Compound & Symmetry & System & Functional & Remark & Result & measured \\
\hline
hexagonal cadmium selenide & - & - & GGA-PBEsol & - & elastic stiffness coefficient c33 82.27 GPa; elastic stiffness coefficient c44 12.86 GPa; Poisson's ratio (Voigt–Reuss–Hill average) 0.368; polycrystalline longitudinal sound velocity 3.574 km s⁻¹; S-wave velocity of the polycrystalline material 1.632 km s⁻¹; Debye temperature ΘD from the average sound velocity 179.7 K & C33 = 83.55 GPa (hexagonal, single crystal, 298 K), C44 = 13.15 GPa (single crystal, 298 K), Poisson's ratio = 0.37, longitudinal speed of sound = 3.86 km/s (single crystal, 300 K, piezoelectrically active mode), transverse speed of sound = 1.622 km/s (polycrystal, 295 K, ultrasonic pulse-echo), Debye temperature = 181 K \\
ordered Sc0.8Ga0.2N & No. 12 & under biaxial strain of -1% in the (100) plane & GGA-PBE & - & average volume per atom 11.1 Å^3/atom & - \\
Ta3Nb4Ru7 & P4mm & +0.75% biaxial strain in the (001) plane & GGA-PBE & doubtful & elastic strain energy 1.267 meV per atom & - \\
Co2HfSi2 & I4/mmm & -0.8% biaxial strain in the (001) plane & r²SCAN & - & electronic DOS in a window of about ±0.2 eV centered on the Fermi energy 0.399 states/eV per atom & - \\
ilmenite-type manganese metastannate & No. 148 & under biaxial strain of +1.5% in the (0001) plane & MACE-MPA-0 (machine-learned potential) & - & elastic strain energy 5.428 meV per atom; average in-plane normal stress (+ tensile, − compressive) 4.595 GPa & - \\
ordered K0.8Na0.2Cl & No. 12 & under biaxial strain of +2% in the (001) plane & vdW-DF-cx & - & calculated Eg^dir 5.005 eV & - \\
Zr2TiSiO8 & No. 65 & - & GGA-PBEsol & doubtful: it includes the strain energy of another functional's geometry & formation energy from the elements -3.08 eV/atom & - \\
Sb2SeTe2 & - & two-dimensional (2D) nanosheet, both in-plane lattice constants changed by +4.8% & PW91 & doubtful: the gap is so narrow that the bands may be inverted & average electron effective mass 0.09 m₀ & - \\
SrMg4Si3 & P4/mmm & - & PET-OMAD-S (machine-learned potential) & - & formation energy from the elements -0.29 eV/atom & - \\
Li2PdGa & No. 216 & - & rSCAN & - & electronic DOS in a window of about ±0.2 eV centered on the Fermi energy 0.344 states/eV per atom; average vF 9.044 10⁵ m/s & - \\
AlN & F-43m & -2% biaxial strain in the (111) plane & GLLB-SC & - & average electron effective mass 0.41 m₀ & - \\
Cd3Ga2SnO8 & No. 8 & - & PBE+D3(BJ) & - & average electron effective mass 0.13 m₀ & - \\